## monoclinic LiVBr4 in P2/m, no. 10, parallel magnetic moments
DFT-HSE06 results
net magnetization: 0.3 μB/atom

## cubic CrGa in Pm-3m, no. 221, ε = +1.6% along [111], all other strain components zero
DFT-PBEsol results
net magnetization: 0.0 μB/atom

## triclinic La4Ni3PtO10 in P-1, no. 2, biaxially strained by -1% in the (001) plane
HSEsol results
net magnetization: 0.2 μB/atom

## cubic perovskite SRO
rSCAN results
net magnetization: 0.4 μB/atom
lab value: SrRuO3 (orthorhombic perovskite, Pnma): saturation moment per atom = 0.32 μB (single crystal, magnetization)